r2SCAN gives Rh<sub>7</sub>Mg<sub>4</sub>As<sub>6</sub> (space group Im-3m) a cell length a of 8.085 angstrom. As measured, it has a = 8.066 Å (X-ray diffraction).
r2SCAN gives polar orthorhombic (Pca21) ZrO<sub>2</sub> ((001) film at +3% biaxial strain) (remark: not checked against measurements) a cell length a of 5.445 angstrom, a cell parameter b of 5.224 angstrom and a c lattice parameter of 5.022 angstrom.